Calculated properties

crystal & symmetry & system & measured & theory & remark & result \\
\hline
intermetallic Pt4Au3Sn & I4/mmm & lattice fixed to that of Pt4Cu3Sn & - & DFT (r2SCAN) & - & density of states within about 0.2 eV of the Fermi level 0.297 states/eV per atom \\
L12 YPt3 & Pm-3m & - & - & PET-MAD-S 1.6 (machine-learned potential) & - & lowest optical phonon at the zone centre (negative if imaginary) 109.4 cm⁻¹ \\
rutile (TiO2) & - & - & volume 10.39 Å³/atom (diffraction) & Buckingham (force field) & - & volume 10.1 Å³/atom \\
Rb2CoF6 (rubidium cobalt fluoride) & Fm-3m & lattice fixed to that of Cs2CoF6 & - & DFT (r2SCAN) & - & mean distance to the nearest neighbour 2.149 Å; mean distance from the Rb site to its 12 nearest neighbours 3.171 Å \\
Ni5GaP (nickel gallium phosphide) & P4/mmm & +1.6% biaxial strain in (100), no Poisson relaxation & - & AM05 & - & density of states within about 0.2 eV of the Fermi level 0.196 states/eV per atom \\
SrZrO3 (strontium zirconium oxide) & Cmcm & external pressure of 2.5 GPa & - & hybrid DFT (HSE06) & - & calculated smallest direct gap 5.146 eV \\
C8H4N2Se2 & P21/c & - & - & rVV10 & without LO-TO splitting & highest zone-center phonon 3126 cm-1 \\
CSe2 & Cmce & - & - & rVV10 & - & electron effective mass 1.02 m_e \\
VMoPd10 & C2/m & - & - & PET-OMat-S (machine-learned potential) & - & shear modulus (Hill average) 73.51 GPa; Young's modulus (Hill average) 193.6 GPa; Poisson's ratio (Hill average) 0.317; longitudinal speed of sound in a polycrystal 4.964 km/s; transverse speed of sound in a polycrystal 2.570 km/s; elastic Debye temperature 346.9 K \\
RbPrS2 & R-3m & - & - & DFT (PBEsol) & - & density of states within about 0.2 eV of the Fermi level 2.090 states/eV per atom; mean Fermi velocity 0.426 10⁵ m/s; spin polarisation near the Fermi level 100 %; largest spin moment on one atom 1.906 μB \\
MnTe (manganese telluride) & P4_2/mnm & - & MnTe (P63/mmc): volume 25.08 Å³/atom (diffraction) & PET-OMat-S (machine-learned potential) & not the ground state & volume 33.8 Å³/atom \\
HfZrMo4O16 (hafnium zirconium molybdenum oxide) & Pm & (001) in-plane biaxial strain of +0.8% & - & hybrid DFT (HSE06) & - & calculated band gap 4.67 eV \\